Simulation summary

monoclinic ThTe2I2 [C2/m, no. 12] | vdW-DF3-opt2 | volume: 39 Å³ per atom; vs measured: volume = 39.44 Å³/atom (diffraction)